compound; space group; case; experiment; theory; result
ScAgSe2; R3m; -; ScAgSe2 (orthorhombic, AgErSe2 type, P212121): density 5.33 g/cm³ (X-ray density); DFT-PBEsol; "density 5.629 g/cm³; mean distance to the nearest neighbour 2.594 Å; lattice constant a 3.885 Å; lattice constant c 21.04 Å; mean distance from the Se site to its first shell of neighbours 2.680 Å"
WHfSTe3; P3m1; -; -; rev-vdW-DF2; "density 8.408 g/cm³; mean distance to the nearest neighbour 2.701 Å; lattice constant a 3.605 Å; lattice constant c 13.64 Å; mean distance from the Hf site to its 6 nearest neighbours 2.715 Å"
YP; Fm-3m; -; density 4.32 g/cm³ (X-ray), a = 5.661 Å (NaCl type); DFT-PBEsol; "density 4.526 g/cm³; mean distance to the nearest neighbour 2.802 Å; lattice constant a 5.603 Å; mean distance from the P site to its 6 nearest neighbours 2.802 Å"
ordered YGa0.5Al0.5O3; P-6m2; -; -; DFT-PBEsol; "density 5.136 g/cm³; mean distance to the nearest neighbour 1.959 Å; lattice constant a 3.477 Å; lattice constant c 11.44 Å; mean distance from the Y site to its 6 nearest neighbours 2.249 Å"
ZnSnO2; P4/nmm; -; -; rev-vdW-DF2; "density 5.936 g/cm³; mean distance to the nearest neighbour 2.079 Å; lattice constant a 3.887 Å; lattice constant c 8.003 Å; mean distance from the Zn site to its 4 nearest neighbours 2.020 Å"
ScBi2AlO6; R3; -; -; DFT-PBEsol; "density 6.742 g/cm³; mean distance to the nearest neighbour 1.978 Å; lattice constant a 5.244 Å; lattice constant c 18.18 Å; mean distance from the Bi site to its 6 nearest neighbours 2.745 Å"
PbMg2Se3; P-3m1; -; -; DFT-PBE; "density 5.721 g/cm³; mean distance to the nearest neighbour 2.827 Å; lattice constant a 4.042 Å; lattice constant c 10.11 Å; mean distance from the Mg site to its 6 nearest neighbours 2.790 Å"
PtCoSi4; R-3m; -; -; DFT-PBEsol; "density 7.187 g/cm³; mean distance to the nearest neighbour 2.319 Å; lattice constant a 3.870 Å; lattice constant c 19.58 Å; mean distance from the Pt site to its 8 nearest neighbours 2.476 Å"
LiAsF6; R-3; -; a = 5.016, c = 13.028 Å (powder XRD); DFT-PBE; "density 3.173 g/cm³; mean distance to the nearest neighbour 1.810 Å; lattice constant c 13.30 Å; mean distance from the Li site to its 6 nearest neighbours 2.071 Å"
MoSn2Se6; R-3; -; -; rev-vdW-DF2; "density 6.099 g/cm³; mean distance to the nearest neighbour 2.599 Å; lattice constant a 6.752 Å; lattice constant c 16.70 Å; mean distance from the Se site to its 3 nearest neighbours 2.707 Å"
FeSe; P63mc; -; FeSe (P4/nmm): density 6.7 g/cm³ (300 K); rev-vdW-DF2; "density 6.928 g/cm³; mean distance to the nearest neighbour 2.291 Å; lattice constant a 3.141 Å; lattice constant c 7.563 Å; shortest distance from Fe to another atom 2.291 Å"
HfWN; Cm; -; -; DFT-r2SCAN; "density 15.49 g/cm³; mean distance to the nearest neighbour 2.123 Å; lattice constant a 5.316 Å; lattice constant b 9.179 Å; lattice constant c 4.960 Å; β of the conventional cell 90.00 °"
ordered Sc0.75In0.25N; C2/m; ordered, space group C2/m, 46% unlike pairs; -; DFT-PBEsol; "density 5.511 g/cm³; mean distance to the nearest neighbour 2.229 Å; lattice constant a 11.08 Å; lattice constant b 6.370 Å; lattice constant c 5.539 Å; β of the conventional cell 109.5 °"
hcp Nb; P63/mmc; -; Nb (bcc, Im-3m): density 8.6 g/cm³ (293 K); DFT-PBE; "density 8.306 g/cm³; mean distance to the nearest neighbour 2.862 Å; lattice constant a 2.862 Å; lattice constant c 5.237 Å; mean distance from the Nb site to its 12 nearest neighbours 2.979 Å"
hcp Ge; P63/mmc; -; Ge (diamond, Fd-3m): density 5.32 g/cm³ (298 K); DFT-PBEsol; "density 6.596 g/cm³; mean distance to the nearest neighbour 2.909 Å; lattice constant a 2.909 Å; lattice constant c 4.991 Å; shortest distance from Ge to another atom 2.909 Å"
Hf2SnSe4Te2; P3m1; -; -; r²SCAN+D3(BJ); "density 7.102 g/cm³; mean distance to the nearest neighbour 2.751 Å; lattice constant a 3.833 Å; lattice constant c 19.24 Å; mean distance from the Sn site to its 6 nearest neighbours 2.716 Å"
ordered IrSe1.5Te0.5; P3m1; -; -; PBE+D3(BJ); "density 9.896 g/cm³; mean distance to the nearest neighbour 2.542 Å; lattice constant a 3.544 Å; lattice constant c 11.55 Å; mean distance from the Ir site to its 6 nearest neighbours 2.559 Å"
NiLi; Pm-3m; -; -; DFT-PBEsol; "density 5.101 g/cm³; mean distance to the nearest neighbour 2.403 Å; lattice constant a 2.775 Å; mean distance from the Li site to its 8 nearest neighbours 2.403 Å"
RhRu2Ag; P3m1; -; -; DFT-PBEsol; "density 12.04 g/cm³; mean distance to the nearest neighbour 2.615 Å; lattice constant a 2.718 Å; lattice constant c 8.899 Å; mean distance from the Ru site to its 12 nearest neighbours 2.684 Å"
wurtzite AlAs; P63mc; -; AlAs (zincblende, F-43m): density 3.7 g/cm³ (298 K); DFT-PBEsol; "density 3.695 g/cm³; mean distance to the nearest neighbour 2.457 Å; lattice constant a 4.007 Å; lattice constant c 6.587 Å; mean distance from the As site to its 4 nearest neighbours 2.459 Å"
CaGeCO; P3m1; -; -; DFT-r2SCAN; "density 3.420 g/cm³; mean distance to the nearest neighbour 2.044 Å; lattice constant a 3.695 Å; lattice constant c 5.779 Å; mean distance from the Ca site to its 4 nearest neighbours 2.342 Å"
MgB2Cl8; P-3m1; -; -; PBE+D3(BJ); "density 2.012 g/cm³; mean distance to the nearest neighbour 1.910 Å; lattice constant a 6.446 Å; lattice constant c 7.558 Å; mean distance from the Cl site to its first shell of neighbours 1.864 Å"
As2S2Te; I41md; -; -; r²SCAN+D3(BJ); "density 4.110 g/cm³; mean distance to the nearest neighbour 2.356 Å; lattice constant a 6.371 Å; lattice constant c 13.60 Å; mean distance from the As site to its 2 nearest neighbours 2.265 Å"
CaCo2Si4O12; C2; -; -; DFT-r2SCAN; "density 3.619 g/cm³; mean distance to the nearest neighbour 1.690 Å; lattice constant a 9.632 Å; lattice constant b 8.736 Å; lattice constant c 5.266 Å; β of the conventional cell 106.8 °"
In2Ga4ScAlSe12; P1; -; -; DFT-PBEsol; "density 5.395 g/cm³; mean distance to the nearest neighbour 2.499 Å; lattice constant a 7.786 Å; lattice constant b 8.465 Å; lattice constant c 8.491 Å; mean distance from the Se site to its first shell of neighbours 2.587 Å"
Ti3In; Pm-3m; -; -; DFT-PBEsol; "density 6.195 g/cm³; mean distance to the nearest neighbour 2.904 Å; lattice constant a 4.107 Å; mean distance from the Ti site to its 12 nearest neighbours 2.904 Å"
ordered Sc0.5Al0.5N; Pna21; -; -; DFT-PBE; "density 3.356 g/cm³; mean distance to the nearest neighbour 1.947 Å; lattice constant a 5.785 Å; lattice constant b 6.790 Å; lattice constant c 5.037 Å; shortest distance from Al to another atom 1.891 Å"
YAlO3; R32; -; YAlO3 (orthorhombic, Pnma): density 5.35 g/cm³ (single crystal, undoped); DFT-PBE; "density 4.677 g/cm³; mean distance to the nearest neighbour 2.025 Å; lattice constant a 5.377 Å; lattice constant c 13.94 Å; mean distance from the Y site to its 6 nearest neighbours 2.278 Å"
galena (PbS); -; -; density 7.58 g/cm³ (galena, 298 K, approximate), a = 5.936 Å (cubic, 299 K); DFT-r2SCAN; "density 7.457 g/cm³; mean distance to the nearest neighbour 2.987 Å; lattice constant a 5.973 Å; mean distance from the Pb site to its 6 nearest neighbours 2.987 Å"
BaSnHf2O6; Pmm2; -; -; DFT-r2SCAN; "density 8.232 g/cm³; mean distance to the nearest neighbour 2.153 Å; lattice constant a 4.144 Å; lattice constant b 8.285 Å; lattice constant c 4.165 Å; mean distance from the Sn site to its 4 nearest neighbours 2.379 Å"
Zn2La; Fd-3m; -; -; DFT-PBE; "density 6.988 g/cm³; mean distance to the nearest neighbour 2.992 Å; lattice constant a 8.003 Å; mean distance from the Zn site to its 6 nearest neighbours 2.830 Å"
Co3Se4; C2/m; -; "a = 12.1, b = 3.57, c = 6.18 Å (powder, diffraction, on the paper's own axes); Co3Se4 (bornhardtite, Fd-3m): density 6.17 g/cm³"; DFT-PBEsol; "density 7.635 g/cm³; mean distance to the nearest neighbour 2.345 Å; lattice constant a 11.54 Å; lattice constant b 3.518 Å; lattice constant c 6.051 Å; β of the conventional cell 119.3 °"